DFT results

| formula | space group | case | measured | functional | remark | result |
|---|---|---|---|---|---|---|
| LiInO<sub>2</sub> | I4<sub>1</sub>/amd | at 5 GPa | LiInO2 (I41/amd): optical gap = 4.0 eV (from a Tauc plot, at an unstated temperature, by diffuse reflectance, on a powder) | PBEsol | - | computed energy band gap 2.10 eV |
| SrV<sub>2</sub>P<sub>4</sub>O<sub>14</sub> | P-1 | - | - | PBE+U | - | maximum local spin moment 1.910 Bohr magnetons |
| NbMo<sub>2</sub> | P-3m1 | - | - | PET-OMAD-S (machine-learned potential) | - | formation enthalpy -0.07 eV/atom |
| BaZn<sub>2</sub>PAs | P4mm | - | - | PBEsol | - | computed energy band gap 0.00 eV |
| NbMoS2Se2 | P-6m2 | +1.5% biaxial strain in the (0001) plane | - | MS2 | - | DOS within ~0.2 eV of E<sub>F</sub> 0.517 states/eV per atom |
| W<sub>3</sub>Ge<sub>2</sub>Si<sub>4</sub> | Fmm2 | -1.2% uniaxial strain along [010] | - | PBEsol | - | largest W–ligand distance in the first coordination shell 2.713 Å; average lateral strain 0.172 % |
| ZnGeN<sub>2</sub> | R3m | -1% uniaxial strain along [0001] | - | PBEsol | - | strain energy 1.078 meV/atom; tension-positive uniaxial stress -2.857 GPa |
| beta-NaHSO<sub>4</sub> | - | +1.2% shear strain between [100] and [010] | - | r²SCAN | - | computed energy band gap 6.54 eV |
| SnSeTe | P3m1 | -1% biaxial strain in the (0001) plane | - | PBE+D3(BJ) | - | computed energy band gap 0.00 eV |
| InGaAlAs<sub>3</sub> | Imm2 | - | - | PBE | - | atomic volume 25.5 A^3/atom |
| Hg<sub>2</sub>SSe | P3m1 | - | - | PET-OMAD-S (machine-learned potential) | - | B<sub>0</sub> 53 GPa |
| β-Sn<sub>3</sub>N<sub>4</sub> | P6<sub>3</sub>/m | - | - | PET-OMat-S+D3(BJ) (machine-learned potential) | - | lowest ω<sub>opt</sub>(Γ) (< 0 if imaginary) -205.1 cm-1 |
| In<sub>2</sub>Ga<sub>3</sub>As<sub>5</sub> | R3m | +3% biaxial strain in the (0001) plane, other dimensions held | - | PW91 | - | strain energy 18.21 meV/atom; average in-plane normal stress (+ tensile, − compressive) 3.431 GPa |
| La3AlO6 | Pm | - | - | SevenNet-l3i5 (machine-learned potential) | - | formation enthalpy -3.26 eV/atom |
| Ca<sub>4</sub>NSbBr<sub>2</sub> | I-4m2 | at 1 GPa | - | revPBE+D3(BJ) | - | effective mass of electrons 0.41 mₑ |
| Mn<sub>4</sub>N | Pm-3m | - | formation enthalpy = -31.2 kcal/mol (298 K) | r²SCAN | doubtful: it includes the strain energy of another functional's geometry | formation enthalpy 0.04 eV/atom |